CsAgIn2Te4 [C2/c], temperature: 300 by r2SCAN meta-GGA → κL along the highest-κ direction at room temperature (r2SCAN, BTE) 0.40 W m⁻¹ K⁻¹, isotope-pure κph at room temperature, averaged over directions (BTE, r2SCAN) 0.32 W m⁻¹ K⁻¹, Γ_4ph/Γ_total of heat-carrying phonons at room temperature (r2SCAN, BTE) 21.0 %, MFP below which phonons contribute 50% of κ_lat at room temperature (r²SCAN, BTE) 19.2 nm, lattice thermal conductivity κa at room temperature from r2SCAN BTE calculations 0.40 W m⁻¹ K⁻¹, b-axis lattice thermal conductivity at room temperature from the Boltzmann transport equation with r2SCAN 0.35 W m⁻¹ K⁻¹
Ga2Te5 [P21/c] by r2SCAN+rVV10 → κL along the highest-κ direction at room temperature (r2SCAN, BTE) 2.94 W m⁻¹ K⁻¹
Sc2Te3 [Fddd], temperature: 300 by r2SCAN meta-GGA → κL along the highest-κ direction at room temperature (r2SCAN, BTE) 3.41 W m⁻¹ K⁻¹, isotope-pure κph at room temperature, averaged over directions (BTE, r2SCAN) 3.23 W m⁻¹ K⁻¹, Γ_4ph/Γ_total of heat-carrying phonons at room temperature (r2SCAN, BTE) 4.8 %, MFP below which phonons contribute 50% of κ_lat at room temperature (r²SCAN, BTE) 79.0 nm, lattice thermal conductivity κa at room temperature from r2SCAN BTE calculations 3.19 W m⁻¹ K⁻¹, b-axis lattice thermal conductivity at room temperature from the Boltzmann transport equation with r2SCAN 3.41 W m⁻¹ K⁻¹
ordered Ge0.9Si0.1 [R3m], temperature: 300 by r2SCAN meta-GGA → κL along the highest-κ direction at room temperature (r2SCAN, BTE) 51.06 W m⁻¹ K⁻¹, isotope-pure κph at room temperature, averaged over directions (BTE, r2SCAN) 51.94 W m⁻¹ K⁻¹, Γ_4ph/Γ_total of heat-carrying phonons at room temperature (r2SCAN, BTE) 7.9 %, MFP below which phonons contribute 50% of κ_lat at room temperature (r²SCAN, BTE) 331.0 nm, lattice thermal conductivity κa at room temperature from r2SCAN BTE calculations 51.06 W m⁻¹ K⁻¹, b-axis lattice thermal conductivity at room temperature from the Boltzmann transport equation with r2SCAN 51.06 W m⁻¹ K⁻¹
CoS [F-43m], temperature: 300 by r2SCAN meta-GGA (remark: without scattering by spins) → κL along the highest-κ direction at room temperature (r2SCAN, BTE) 67.49 W m⁻¹ K⁻¹, isotope-pure κph at room temperature, averaged over directions (BTE, r2SCAN) 68.04 W m⁻¹ K⁻¹, lattice thermal conductivity κa at room temperature from r2SCAN BTE calculations 67.49 W m⁻¹ K⁻¹, b-axis lattice thermal conductivity at room temperature from the Boltzmann transport equation with r2SCAN 67.49 W m⁻¹ K⁻¹, lattice thermal conductivity κL in the c direction at room temperature from the phonon BTE with the r2SCAN functional 67.49 W m⁻¹ K⁻¹
GaN [P42/mnm] by r2SCAN meta-GGA → κL along the highest-κ direction at room temperature (r2SCAN, BTE) 199.01 W m⁻¹ K⁻¹
Tb4CoFeAlCrO12 [P-1], temperature: 300 by r2SCAN+rVV10 (remark: without scattering by spins) → κL along the highest-κ direction at room temperature (r2SCAN, BTE) 8.29 W m⁻¹ K⁻¹, isotope-pure κph at room temperature, averaged over directions (BTE, r2SCAN) 7.90 W m⁻¹ K⁻¹, lattice thermal conductivity κa at room temperature from r2SCAN BTE calculations 7.96 W m⁻¹ K⁻¹, b-axis lattice thermal conductivity at room temperature from the Boltzmann transport equation with r2SCAN 7.53 W m⁻¹ K⁻¹, lattice thermal conductivity κL in the c direction at room temperature from the phonon BTE with the r2SCAN functional 8.20 W m⁻¹ K⁻¹
Ca6ZrO8 [Fm-3m] by r2SCAN meta-GGA → κL along the highest-κ direction at room temperature (r2SCAN, BTE) 7.47 W m⁻¹ K⁻¹
HgAsP [Pna21], temperature: 300 by r2SCAN meta-GGA → κL along the highest-κ direction at room temperature (r2SCAN, BTE) 1.33 W m⁻¹ K⁻¹, isotope-pure κph at room temperature, averaged over directions (BTE, r2SCAN) 1.05 W m⁻¹ K⁻¹, Γ_4ph/Γ_total of heat-carrying phonons at room temperature (r2SCAN, BTE) 23.1 %, MFP below which phonons contribute 50% of κ_lat at room temperature (r²SCAN, BTE) 58.4 nm, lattice thermal conductivity κa at room temperature from r2SCAN BTE calculations 1.05 W m⁻¹ K⁻¹, b-axis lattice thermal conductivity at room temperature from the Boltzmann transport equation with r2SCAN 0.75 W m⁻¹ K⁻¹
ordered ZnSn0.5Si0.5P2 [I-4], temperature: 300 by r2SCAN+rVV10 → κL along the highest-κ direction at room temperature (r2SCAN, BTE) 30.39 W m⁻¹ K⁻¹, isotope-pure κph at room temperature, averaged over directions (BTE, r2SCAN) 31.28 W m⁻¹ K⁻¹, Γ_4ph/Γ_total of heat-carrying phonons at room temperature (r2SCAN, BTE) 8.0 %, MFP below which phonons contribute 50% of κ_lat at room temperature (r²SCAN, BTE) 503.6 nm, lattice thermal conductivity κa at room temperature from r2SCAN BTE calculations 30.39 W m⁻¹ K⁻¹, b-axis lattice thermal conductivity at room temperature from the Boltzmann transport equation with r2SCAN 30.39 W m⁻¹ K⁻¹
ordered Cs2Ga0.5Al0.5Bi2 [Pnma], temperature: 300 by r2SCAN meta-GGA → κL along the highest-κ direction at room temperature (r2SCAN, BTE) 0.26 W m⁻¹ K⁻¹, isotope-pure κph at room temperature, averaged over directions (BTE, r2SCAN) 0.23 W m⁻¹ K⁻¹, Γ_4ph/Γ_total of heat-carrying phonons at room temperature (r2SCAN, BTE) 10.9 %, MFP below which phonons contribute 50% of κ_lat at room temperature (r²SCAN, BTE) 14.5 nm, lattice thermal conductivity κa at room temperature from r2SCAN BTE calculations 0.24 W m⁻¹ K⁻¹, b-axis lattice thermal conductivity at room temperature from the Boltzmann transport equation with r2SCAN 0.26 W m⁻¹ K⁻¹
CdGa2SnP4 [I-42m], temperature: 300 by r2SCAN+rVV10 → κL along the highest-κ direction at room temperature (r2SCAN, BTE) 27.97 W m⁻¹ K⁻¹, isotope-pure κph at room temperature, averaged over directions (BTE, r2SCAN) 29.64 W m⁻¹ K⁻¹, Γ_4ph/Γ_total of heat-carrying phonons at room temperature (r2SCAN, BTE) 15.5 %, MFP below which phonons contribute 50% of κ_lat at room temperature (r²SCAN, BTE) 351.6 nm, lattice thermal conductivity κa at room temperature from r2SCAN BTE calculations 27.97 W m⁻¹ K⁻¹, b-axis lattice thermal conductivity at room temperature from the Boltzmann transport equation with r2SCAN 27.97 W m⁻¹ K⁻¹
MgBe2O3 [Pnma] by r2SCAN meta-GGA → κL along the highest-κ direction at room temperature (r2SCAN, BTE) 35.46 W m⁻¹ K⁻¹
Tl2SrSb4Si4O20 [P-31m], temperature: 300 by r2SCAN+rVV10 → κL along the highest-κ direction at room temperature (r2SCAN, BTE) 11.72 W m⁻¹ K⁻¹, isotope-pure κph at room temperature, averaged over directions (BTE, r2SCAN) 8.25 W m⁻¹ K⁻¹, Γ_4ph/Γ_total of heat-carrying phonons at room temperature (r2SCAN, BTE) 9.0 %, MFP below which phonons contribute 50% of κ_lat at room temperature (r²SCAN, BTE) 18.1 nm, lattice thermal conductivity κa at room temperature from r2SCAN BTE calculations 11.72 W m⁻¹ K⁻¹, b-axis lattice thermal conductivity at room temperature from the Boltzmann transport equation with r2SCAN 11.72 W m⁻¹ K⁻¹
BaLa4Si3O13 [P-3] by r2SCAN meta-GGA → κL along the highest-κ direction at room temperature (r2SCAN, BTE) 1.79 W m⁻¹ K⁻¹
Lu2SeS2 [Immm], temperature: 300 by r2SCAN+rVV10 → κL along the highest-κ direction at room temperature (r2SCAN, BTE) 8.60 W m⁻¹ K⁻¹, isotope-pure κph at room temperature, averaged over directions (BTE, r2SCAN) 7.13 W m⁻¹ K⁻¹, Γ_4ph/Γ_total of heat-carrying phonons (r2SCAN+vdW, 300 K) 13 %, MFP below which phonons contribute 50% of κ_lat at room temperature (r²SCAN, BTE) 85.5 nm, lattice thermal conductivity κa at room temperature from r2SCAN BTE calculations 8.60 W m⁻¹ K⁻¹, b-axis lattice thermal conductivity at room temperature from the Boltzmann transport equation with r2SCAN 7.83 W m⁻¹ K⁻¹
Ca2BiVO6 [Cmc21] by r2SCAN meta-GGA → κL along the highest-κ direction at room temperature (r2SCAN, BTE) 2.45 W m⁻¹ K⁻¹
BaTlP [Pnma], temperature: 300 by r2SCAN meta-GGA → κL along the highest-κ direction at room temperature (r2SCAN, BTE) 2.17 W m⁻¹ K⁻¹, isotope-pure κph at room temperature, averaged over directions (BTE, r2SCAN) 1.74 W m⁻¹ K⁻¹, Γ_4ph/Γ_total of heat-carrying phonons at room temperature (r2SCAN, BTE) 6.8 %, MFP below which phonons contribute 50% of κ_lat at room temperature (r²SCAN, BTE) 20.5 nm, lattice thermal conductivity κa at room temperature from r2SCAN BTE calculations 1.62 W m⁻¹ K⁻¹, b-axis lattice thermal conductivity at room temperature from the Boltzmann transport equation with r2SCAN 2.17 W m⁻¹ K⁻¹
Ba2Ge [Pnma] by r2SCAN meta-GGA → κL along the highest-κ direction at room temperature (r2SCAN, BTE) 0.84 W m⁻¹ K⁻¹
MgCd3Se4 [P-43m] by r2SCAN+rVV10 → κL along the highest-κ direction at room temperature (r2SCAN, BTE) 4.73 W m⁻¹ K⁻¹
B2AsP [I-42d] by r2SCAN meta-GGA → κL along the highest-κ direction at room temperature (r2SCAN, BTE) 263.17 W m⁻¹ K⁻¹, r2SCAN isotope effect P = (κ_pure − κ_nat)/κ_nat on the lattice thermal conductivity at room temperature 4.3 %
Ba4Y3AgAl4O15 [P63mc] by r2SCAN meta-GGA → κL along the highest-κ direction at room temperature (r2SCAN, BTE) 1.35 W m⁻¹ K⁻¹
MoP2S2 [P3m1], temperature: 300 by r2SCAN+rVV10 → κL along the highest-κ direction at room temperature (r2SCAN, BTE) 86.92 W m⁻¹ K⁻¹, isotope-pure κph at room temperature, averaged over directions (BTE, r2SCAN) 62.83 W m⁻¹ K⁻¹, Γ_4ph/Γ_total of heat-carrying phonons at room temperature (r2SCAN, BTE) 10.0 %, MFP below which phonons contribute 50% of κ_lat at room temperature (r²SCAN, BTE) 103.7 nm, lattice thermal conductivity κa at room temperature from r2SCAN BTE calculations 86.92 W m⁻¹ K⁻¹, b-axis lattice thermal conductivity at room temperature from the Boltzmann transport equation with r2SCAN 86.92 W m⁻¹ K⁻¹
anti-bixbyite Mg3N2, temperature: 300 by r2SCAN meta-GGA → κL along the highest-κ direction at room temperature (r2SCAN, BTE) 14.47 W m⁻¹ K⁻¹, isotope-pure κph at room temperature, averaged over directions (BTE, r2SCAN) 14.93 W m⁻¹ K⁻¹, Γ_4ph/Γ_total of heat-carrying phonons at room temperature (r2SCAN, BTE) 1.7 %, MFP below which phonons contribute 50% of κ_lat at room temperature (r²SCAN, BTE) 68.8 nm, lattice thermal conductivity κa at room temperature from r2SCAN BTE calculations 14.47 W m⁻¹ K⁻¹, b-axis lattice thermal conductivity at room temperature from the Boltzmann transport equation with r2SCAN 14.47 W m⁻¹ K⁻¹
MgBe13Te14 [P3], temperature: 300 by r2SCAN meta-GGA → κL along the highest-κ direction at room temperature (r2SCAN, BTE) 31.26 W m⁻¹ K⁻¹, isotope-pure κph at room temperature, averaged over directions (BTE, r2SCAN) 34.14 W m⁻¹ K⁻¹, Γ_4ph/Γ_total of heat-carrying phonons at room temperature (r2SCAN, BTE) 8.5 %, MFP below which phonons contribute 50% of κ_lat at room temperature (r²SCAN, BTE) 133.5 nm, lattice thermal conductivity κa at room temperature from r2SCAN BTE calculations 20.56 W m⁻¹ K⁻¹, b-axis lattice thermal conductivity at room temperature from the Boltzmann transport equation with r2SCAN 20.56 W m⁻¹ K⁻¹
ordered PtSe0.2S0.8 [P42/m], temperature: 300 by r2SCAN meta-GGA → κL along the highest-κ direction at room temperature (r2SCAN, BTE) 48.42 W m⁻¹ K⁻¹, isotope-pure κph at room temperature, averaged over directions (BTE, r2SCAN) 48.59 W m⁻¹ K⁻¹, Γ_4ph/Γ_total of heat-carrying phonons at room temperature (r2SCAN, BTE) 8.7 %, MFP below which phonons contribute 50% of κ_lat at room temperature (r²SCAN, BTE) 179.4 nm, lattice thermal conductivity κa at room temperature from r2SCAN BTE calculations 48.42 W m⁻¹ K⁻¹, b-axis lattice thermal conductivity at room temperature from the Boltzmann transport equation with r2SCAN 48.42 W m⁻¹ K⁻¹
PbInSeI [R3m] by r2SCAN+rVV10 → κL along the highest-κ direction at room temperature (r2SCAN, BTE) 0.81 W m⁻¹ K⁻¹
GaCr(BO3)2 [R-3], temperature: 300, grain: 20 by r2SCAN meta-GGA (remark: without scattering by spins) → κL along the highest-κ direction at room temperature (r2SCAN, BTE) 24.20 W m⁻¹ K⁻¹, isotope-pure κph at room temperature, averaged over directions (BTE, r2SCAN) 23.75 W m⁻¹ K⁻¹, lattice thermal conductivity κa at room temperature from r2SCAN BTE calculations 24.20 W m⁻¹ K⁻¹, b-axis lattice thermal conductivity at room temperature from the Boltzmann transport equation with r2SCAN 24.20 W m⁻¹ K⁻¹, lattice thermal conductivity κL in the c direction at room temperature from the phonon BTE with the r2SCAN functional 21.41 W m⁻¹ K⁻¹
ordered TlIn0.5Ga0.5Te2 [P42/mcm] by r2SCAN+rVV10 → κL along the highest-κ direction at room temperature (r2SCAN, BTE) 1.06 W m⁻¹ K⁻¹
Mg3Sb2 [I41/acd], temperature: 300 by r2SCAN meta-GGA → κL along the highest-κ direction at room temperature (r2SCAN, BTE) 2.90 W m⁻¹ K⁻¹, isotope-pure κph at room temperature, averaged over directions (BTE, r2SCAN) 2.77 W m⁻¹ K⁻¹, Γ_4ph/Γ_total of heat-carrying phonons at room temperature (r2SCAN, BTE) 7.5 %, MFP below which phonons contribute 50% of κ_lat at room temperature (r²SCAN, BTE) 209.9 nm, lattice thermal conductivity κa at room temperature from r2SCAN BTE calculations 2.90 W m⁻¹ K⁻¹, b-axis lattice thermal conductivity at room temperature from the Boltzmann transport equation with r2SCAN 2.90 W m⁻¹ K⁻¹ [experiment: Mg3Sb2 (P-3m1): thermal conductivity = 1.55 W/(m K) (single crystal, in the basal plane, steady state below 300 K)]
ordered Mg0.25Zn0.75O [P3m1], temperature: 300, grain: 20 by r2SCAN meta-GGA → κL along the highest-κ direction at room temperature (r2SCAN, BTE) 38.25 W m⁻¹ K⁻¹, isotope-pure κph at room temperature, averaged over directions (BTE, r2SCAN) 36.90 W m⁻¹ K⁻¹, Γ_4ph/Γ_total of heat-carrying phonons at room temperature (r2SCAN, BTE) 8.5 %, MFP below which phonons contribute 50% of κ_lat at room temperature (r²SCAN, BTE) 92.0 nm, lattice thermal conductivity κa at room temperature from r2SCAN BTE calculations 38.25 W m⁻¹ K⁻¹, b-axis lattice thermal conductivity at room temperature from the Boltzmann transport equation with r2SCAN 38.25 W m⁻¹ K⁻¹
ordered ZrRu2Sn0.5Ge0.5 [P4/mmm], temperature: 300 by r2SCAN+rVV10 (remark: without scattering by electrons) → κL along the highest-κ direction at room temperature (r2SCAN, BTE) 17.29 W m⁻¹ K⁻¹, isotope-pure κph at room temperature, averaged over directions (BTE, r2SCAN) 20.88 W m⁻¹ K⁻¹, lattice thermal conductivity κa at room temperature from r2SCAN BTE calculations 17.29 W m⁻¹ K⁻¹, b-axis lattice thermal conductivity at room temperature from the Boltzmann transport equation with r2SCAN 17.29 W m⁻¹ K⁻¹, lattice thermal conductivity κL in the c direction at room temperature from the phonon BTE with the r2SCAN functional 16.93 W m⁻¹ K⁻¹